DFT (r2SCAN) gives Ca3Ag5Ga6 (space group Immm) an imaginary part of the interband dielectric function at 0.5 eV of 82, an imaginary part of the interband dielectric function at 0.75 eV of 72, an imaginary part of the interband dielectric function at 1 eV of 51, an imaginary part of the interband dielectric function at 1.25 eV of 36, an imaginary part of the interband dielectric function at 1.5 eV of 29 and an imaginary part of the interband dielectric function at 2 eV of 18.
DFT (r2SCAN) gives 3R-LiTiS2 (space group R-3m) a Ti 3d projected DOS at the Fermi level (states/eV per Ti atom) of 0.78 and a S 3p projected DOS at the Fermi level (states/eV per S atom) of 0.078.
r2SCAN+rVV10 shifted to the HSE06 gap predicts that KBN2H6 (space group P2_1) has a refractive index at 589 nm at 7° to the c axis of 1.61, an index of refraction at 589 nm approximately perpendicular to the bc-plane of 1.65 and a refractive index along the b axis at 589 nm of 1.65.
r2SCAN+rVV10 predicts that K2TlSmI6 (space group R3) has a ΔHf of -1.45 eV atom⁻¹.
hybrid DFT (HSE06) predicts that cubic CeO2 has a calculated band-gap energy of 3.52 eV. Measurements on it find a band gap of 3.23 eV (fluorite, diffuse reflectance).
r2SCAN+rVV10 predicts that Bi14PdBr16 (space group P-1) has a CBM effective mass of 2.40 m₀.
DFT (r2SCAN) gives Ir2Ga (space group Cmc2_1) an average Bader charge of Ir of -0.44 e and an average Bader charge of Ga of 0.87 e.
r2SCAN+rVV10 gives AuAlSe2 (space group P2_1/m) an unscreened free-electron (Drude) plasma energy of 1.53 eV, an unscreened plasma energy (minimum over polarisation directions) of 0.17 eV, a lowest plasmon energy of 14.98 eV, a solar absorptance of an opaque sample of 71 %, a visible transmittance T_vis at a film thickness of 10 nm of 76 % and a hyperbolic window width of 0.05 eV.
DFT (r2SCAN) gives BaSc4O6 (space group Cmcm) a L* (CIELAB colour) of 44, an a* value of 18, a b* (CIELAB color) of 32 and a chroma in the CIE L*a*b* colour space of 36.
DFT (r2SCAN) predicts that Zr2GaP (space group P2_1/m) has a Vzz(Ga) of -7.57 ×10²¹ V/m², a quadrupole asymmetry parameter for gallium of 0.25, a size of the Ga NMR quadrupolar coupling CQ of 31.3 MHz, a max. NQR freq. (Ga) of 15.8 MHz, a Vzz(P) of -2.75 ×10²¹ V/m² and a quadrupole asymmetry parameter for phosphorus of 0.98.
DFT (r2SCAN) gives MoNi9Al2 (space group P4/mmm) a dNN(Ni–Al) of 2.46 angstrom, a minimum Ni–Ni interatomic distance of 2.50 angstrom and a dNN(Mo–Ni) of 2.51 angstrom.
DFT (r2SCAN) gives La3Pd5 (space group Cmcm) a Re(ε) at 633 nm of 4.3 and an imaginary part of the dielectric function at 633 nm of 16.
r2SCAN+U gives Ba3Al2UO8 (space group P-3m1) an electron effective mass mn* (density of states) of 17 m₀, an effective density of states for electrons at T = 300 K of 1.8e+21 cm⁻³, an E(next same-spin CB) − E(lowest CB) of 0.00 eV, an energy distance to the bottom of the conduction band of opposite spin of 0.61 eV, a mh* of 6.9 m₀ and a hole density-of-states effective mass of 4.6 m₀.
DFT (r2SCAN) predicts that Ca3MgCu2 (space group C2/m) has a L* (CIELAB colour) of 87, an a* value of -3, a b* (CIELAB color) of 7 and a chroma in the CIE L*a*b* colour space of 7.
r2SCAN shifted to the HSE06 gap predicts that Rb3BaMg2H9 (space group P-3m1) has a long-wavelength index of refraction of 1.77, a high-frequency dielectric constant of 3.14, a n at 589 nm of 1.83, a zero-frequency electronic birefringence Δn(0) of 0.018, a birefringence value (Δn) at λ = 589 nm of 0.017 and an Abbe value of 19.
DFT (r2SCAN) predicts that VPd9In2 (space group P4/mmm) has a shear modulus G of 56.7 GPa, a modulus of elasticity in tension of 153 GPa, a negative ratio of transverse to axial strain of 0.35, a D_calc of 11.1 g/cm³, a B of 165 GPa and a universal anisotropy index A^U of 1.2.